orthorhombic MoI₂ [Cmce, no. 64] by vdW-DF3-opt2 -> spin moment of molybdenum 0.00 μ_B
iodargyrite (AgI) by RPBE -> lattice parameter a 4.800 angstrom, lattice parameter c 7.858 angstrom; vs expt.: a = 4.592, c = 7.512 Å (β, wurtzite, 300 K)
PtSe2 [P-3m1] by r2SCAN+rVV10 (remark: the same as without the splitting, since it is a metal in r²SCAN+rVV10) -> NAC-corrected ω_max at Γ 228 cm-1
altaite (PbTe), on the r2SCAN+rVV10 structure by r2SCAN+rVV10 with independent particles and HSE06's gap -> ε_∞ 22.1; vs expt.: electronic permittivity 32.8
NaH3Se2O6 [P21/c] by optB88-vdW -> ΔE_f -1.11 eV per atom; vs expt.: formation enthalpy -1316.6 kJ/mol (single crystal, 298.15 K, solution/reaction calorimetry)
orthorhombic Mn₃B₄ [Immm, no. 71] by r2SCAN+D4 -> ΔE_f -0.43 eV per atom; vs expt.: formation enthalpy -236.4 kJ/mol (orthorhombic, 298 K)
orthorhombic KV₂O₁₃I₃ [Ima2, no. 46] by PBE0 -> theoretical energy band gap 3.66 eV
paramelaconite (Cu₄O₃) by DFT-LDA -> ΔE_f -0.65 eV per atom
titanite-type CaSi₂O₅ by HSE06 hybrid DFT -> single-crystal elastic constant C33 376 GPa, single-crystal elastic constant C44 36.6 GPa, single-crystal elastic constant C66 98.6 GPa
K3B6O10Br [R3m] by DFT-LDA -> volume per atom 12.5 A^3/atom; vs expt.: volume 13.08 Å³/atom (293 K, diffraction)
Cr2O3 [R-3c] by r2SCAN+U -> lattice parameter a 4.966 angstrom, lattice parameter c 13.635 angstrom; vs expt.: a = 4.954, c = 13.584 Å (hexagonal)
marcasite-type OsAs₂ by PBE0 -> lattice parameter a 5.404 angstrom, b 6.191 angstrom, lattice parameter c 3.008 angstrom; vs expt.: a = 5.412, b = 6.19, c = 3.013 Å (diffraction, on the paper's own axes)